Simulation summary

| formula | space group | case | theory | remark | largest atomic spin magnetic moment [μ_B] | experimental value |
|---|---|---|---|---|---|---|
| rhombohedral Mn2O3 (manganese(III) oxide) | #148 | - | HSEsol | - | 3.517 | Mn2O3 (Pbca): ordered moment = 3.3 μB (for Mn, 2 K, neutron powder diffraction) |
| SrCoF6 | R-3m | - | r2SCAN+rVV10 | - | 3.471 | - |
| orthorhombic Au7AgCoSn3 | #44 | - | HSE06 hybrid DFT | - | 2.022 | - |
| Tl2NiV3O8 | R-3m | - | r2SCAN meta-GGA | - | 1.780 | - |
| cubic C4H12Br4FeP | #216 | under 2 GPa pressure | LDA+U | - | 4.001 | - |
| triclinic C14H10Br4FeS9 | #2 | - | r2SCAN+D3(BJ) | - | 3.844 | - |
| tetragonal Sc4CoCu3 | #123 | - | WC | doubtful | 0.556 | - |
| C6H14Cl4CoAs2 | P21/c | - | rVV10 | - | 2.415 | - |